compound & space group & functional & volume [Å³/atom] & measured \\
\hline
Ga$_3$InPSb$_3$ & R3m & PET-OMAD-S (machine-learned potential) & 28 & - \\
Mn$_3$Sn$_2$Ta$_2$V & Amm2 & GGA-PBEsol & 15 & - \\
CoIrNi$_2$Si$_8$ & R$\bar{3}$m & GGA-PBEsol & 13 & - \\
Li2O & Fm-3m & r²SCAN & 8 & volume 8.22 Å³/atom (diffraction) \\
half-Heusler HfNiSn & F$\bar{4}$3m & r²SCAN & 19 & volume 18.77 Å³/atom (diffraction) \\
fergusonite YNbO4 & C2/c & MACE-MPA-0 (machine-learned potential) & 13 & volume 12.36 Å³/atom (diffraction) \\
Ge3Hf2SiN8 & C2 & PET-MAD-S 1.6+D3(BJ) (machine-learned potential) & 11 & - \\
Al$_5$AsN$_2$P$_2$ & R3m & GGA-PBEsol & 17 & - \\